Computed values

Within HISS, Sc6SnGeS4 (space group C2/m) (+2% uniaxial strain along [010]) is found to have a mean density of states in a window of roughly ±0.4 eV centred on E$_F$ of 0.381 states/eV per atom.

Pt$_8$SbP$_2$ (space group C2/m, #12) was studied in DFT-LDA, where its mean density of states in a window of roughly ±0.4 eV centred on E$_F$ equals 0.427 states/eV per atom.

Within DFT-LDA, VMoP$_2$ (space group P$\bar{3}$m1, #164) is found to have a mean density of states in a window of roughly ±0.4 eV centred on E$_F$ of 0.534 states/eV per atom.

carbon diselenide (space group P$\bar{3}$m1, #164) was studied in r²SCAN+rVV10, where its mean density of states in a window of roughly ±0.4 eV centred on E$_F$ equals 0.537 states/eV per atom and its relative energy vs. the P42/mnm polymorph equals 744.6 meV per atom.

Within HSE06 hybrid DFT, La$_8$Pt$_2$Se$_2$TeS$_3$ (space group C2/m, #12) is found to have a mean density of states in a window of roughly ±0.4 eV centred on E$_F$ of 0.511 states/eV per atom.

Ba3Co2O6 (space group I4/mmm) was studied in r2SCAN meta-GGA (remark: doubtful: two programs disagree under PBEsol), where its mean density of states in a window of roughly ±0.4 eV centred on E$_F$ equals 0.557 states/eV per atom.

Os$_2$Au$_5$Si (space group Pbam, #55) (at the lattice parameters of Fe$_2$Au$_5$Si) was studied in MS0, where its mean density of states in a window of roughly ±0.4 eV centred on E$_F$ equals 0.637 states/eV per atom.

Mn$_2$Pd$_4$InSn (space group R$\bar{3}$m, #166) (AFM, alternating (10$\bar{1}$0) planes) was studied in BEEF-vdW, where its mean density of states in a window of roughly ±0.4 eV centred on E$_F$ equals 0.529 states/eV per atom, its maximum spin magnetic moment on a single atom equals 4.067 Bohr magnetons and its total energy relative to the ferromagnetically initialized calculation equals 45.28 meV per Mn atom.

CoAg$_6$Cu$_5$ (space group Immm, #71) was studied in DFT (PBEsol), where its mean density of states in a window of roughly ±0.4 eV centred on E$_F$ equals 0.514 states/eV per atom, its spin polarization near E$_F$ equals -44.95 % and its maximum spin magnetic moment on a single atom equals 1.626 Bohr magnetons.

Sn3Pb6Si5 (space group R3m) was studied in OFR2, where its mean density of states in a window of roughly ±0.4 eV centred on E$_F$ equals 0.234 states/eV per atom.

Cu$_4$Cd$_3$PbBi$_4$ (space group P$\bar{4}$3m, #215) was studied in PBEsol+D3(BJ), where its mean density of states in a window of roughly ±0.4 eV centred on E$_F$ equals 0.351 states/eV per atom.

VHf$_3$S$_4$Te$_4$ (space group P3m1, #156) (shear strain of +3.6% between the [11$\bar{2}$0] and [0001] directions) was studied in rVV10, where its mean density of states in a window of roughly ±0.4 eV centred on E$_F$ equals 0.417 states/eV per atom, its spin polarization near E$_F$ equals 35.43 %, its maximum spin magnetic moment on a single atom equals 1.384 Bohr magnetons, its E(ε) − E(0) equals 0.723 meV per atom and its shear stress τ equals 0.230 GPa.

MnCo$_2$Pt$_9$ (space group P4/mmm, #123) was studied in PBEsol+SOC, where its mean density of states in a window of roughly ±0.4 eV centred on E$_F$ equals 1.210 states/eV per atom, its maximum spin magnetic moment on a single atom equals 3.691 Bohr magnetons and its maximum absolute local orbital moment equals 0.063 Bohr magnetons.

Within rev-vdW-DF2, NbSn$_4$S$_8$Se$_2$ (space group P3m1, #156) (shear strain of +4.5% between the [11$\bar{2}$0] and [0001] directions) is found to have a mean density of states in a window of roughly ±0.4 eV centred on E$_F$ of 0.181 states/eV per atom, an E(ε) − E(0) of 1.628 meV per atom and a shear stress τ of 0.501 GPa.

Y$_4$AsSb$_2$Se (space group Imma, #74) (Imma ordering, 62% unlike pairs) was studied in HISS, where its mean density of states in a window of roughly ±0.4 eV centred on E$_F$ equals 0.213 states/eV per atom.

Within TM, W$_3$VS$_7$Te (space group P3m1, #156) (ferromagnetic) is found to have a mean density of states in a window of roughly ±0.4 eV centred on E$_F$ of 0.173 states/eV per atom, a spin polarization near E$_F$ of -31.28 % and a maximum spin magnetic moment on a single atom of 0.737 Bohr magnetons.

Sc$_2$Ni$_9$Ga (space group P4/mmm, #123) ((001) biaxial strain, ε = -1.2%) was studied in HSE06 hybrid DFT (remark: doubtful: the cells may be in different spin or electronic states, so their differences needn't come from the stated change), where its mean density of states in a window of roughly ±0.4 eV centred on E$_F$ equals 0.305 states/eV per atom, its spin polarization near E$_F$ equals -39.56 %, its maximum spin magnetic moment on a single atom equals 0.580 Bohr magnetons, its E(ε) − E(0) equals 2.040 meV per atom and its average in-plane normal stress (+ tensile, − compressive) equals -2.146 GPa.

Within r2SCAN meta-GGA, CaGaIn (space group P6$_3$/mmc, #194) (remark: doubtful: it relaxed to a cell whose proportions differ from the given one's by over 8%) is found to have a mean density of states in a window of roughly ±0.4 eV centred on E$_F$ of 0.398 states/eV per atom.

Ge$_3$Sc$_2$Se$_3$Te$_3$ (space group R3m, #160) (at a pressure of 4 GPa) was studied in r²SCAN+rVV10, where its mean density of states in a window of roughly ±0.4 eV centred on E$_F$ equals 0.216 states/eV per atom.

Ti$_3$VS$_6$Se$_2$ (space group P3m1, #156) (at the lattice parameters of W$_3$VS$_6$Se$_2$) was studied in rVV10, where its mean density of states in a window of roughly ±0.4 eV centred on E$_F$ equals 0.474 states/eV per atom, its spin polarization near E$_F$ equals -2.64 % and its maximum spin magnetic moment on a single atom equals 0.842 Bohr magnetons.

CuPbF$_6$ (space group P3, #143) was studied in N12, where its mean density of states in a window of roughly ±0.4 eV centred on E$_F$ equals 0.349 states/eV per atom, its spin polarization near E$_F$ equals -20.15 % and its maximum spin magnetic moment on a single atom equals 0.708 Bohr magnetons.

Within DFT (PBEsol), CoPt$_3$ (space group C2/m, #12) (↑↑↓) is found to have a mean density of states in a window of roughly ±0.4 eV centred on E$_F$ of 1.326 states/eV per atom, a spin polarization near E$_F$ of -10.65 %, a maximum spin magnetic moment on a single atom of 1.946 Bohr magnetons and a ΔE with respect to the parallel-spin start of 55.48 meV per Co atom. When CoPt3 (Pm-3m) is measured, the ordered moment is 1.64 μB (for Co, polarized neutron diffraction).

Within r2SCAN meta-GGA, MgIn2GaSn2 (space group Ibam) (remark: doubtful) is found to have a mean density of states in a window of roughly ±0.4 eV centred on E$_F$ of 0.342 states/eV per atom.

Within r2SCAN meta-GGA, TiAlCu$_3$ (space group R$\bar{3}$m, #166) (R$\bar{3}$m ordering, 57% unlike pairs) is found to have a mean density of states in a window of roughly ±0.4 eV centred on E$_F$ of 0.455 states/eV per atom, a spin polarization near E$_F$ of 15.28 % and a maximum spin magnetic moment on a single atom of 0.513 Bohr magnetons.